{"formula": "CoFeNi10Pd4", "sg": "C2/m, #12", "xc": "DFT-r2SCAN", "average volume per atom [Å^3/atom]": 12}
{"formula": "AlHPRb", "sg": "P63mc, #186", "xc": "DFT (LDA)", "electron band mass [m₀]": 0.43}
{"formula": "γ-MoC", "sg": "P-6m2", "case": "-1% uniaxial strain along [1-100]", "xc": "BEEF-vdW", "average volume per atom [Å^3/atom]": 10}
{"formula": "C8H16N2O8S2", "sg": "P-1", "case": "-0.5% uniaxial strain along [001]", "xc": "r2SCAN+D3(BJ)", "average volume per atom [Å^3/atom]": 9, "measured": "unstrained C8H16N2O8S2 (P-1): volume 9.32 Å³/atom (295 K, diffraction)"}
{"formula": "Ir2VZn", "sg": "P4/mmm, #123", "xc": "DFT-PBEsol", "average volume per atom [Å^3/atom]": 14}
{"formula": "C20H20F6O4PS12", "sg": "P-1, #2", "case": "at 1 GPa", "xc": "HSE06+D3(BJ)", "average volume per atom [Å^3/atom]": 11, "measured": "C20H20F6O4PS12 (P-1) at ambient pressure: volume 12.20 Å³/atom (293 K, diffraction)"}
{"formula": "AsC4HfZr7", "sg": "R3m, #160", "xc": "LAK", "density of states N(E) averaged over approximately E_F ± 0.4 eV [states/eV per atom]": 0.347}
{"formula": "S2Se5TeZr4", "sg": "P3m1, #156", "case": "-0.75% (0001) biaxial strain", "xc": "HSE06+D3(BJ)", "calculated bandgap [eV]": 0.0}
{"formula": "GeLa4Si3", "sg": "Pmm2, #25", "case": "+1.5% (001) biaxial strain", "xc": "DFT-HSE06", "average volume per atom [Å^3/atom]": 27}
{"formula": "K2LiAgBr2Cl2", "sg": "Pmm2", "xc": "DFT-r2SCAN", "electron band mass [m₀]": 0.41}
{"formula": "C2F3N", "sg": "P21/c, #14", "case": "at 1.5 GPa", "xc": "r2SCAN+D3(BJ)", "unit cell dimension a [Å]": 4.237, "lattice constant b [Å]": 9.053, "unit cell dimension c [Å]": 7.919, "D_calc [g/cm³]": 2.079, "mean nearest-neighbor separation [Å]": 1.268}
{"formula": "GaNiZr4", "sg": "P4/mcc, #124", "case": "at 9 GPa", "xc": "rev-vdW-DF2", "density of states N(E) averaged over approximately E_F ± 0.4 eV [states/eV per atom]": 1.159}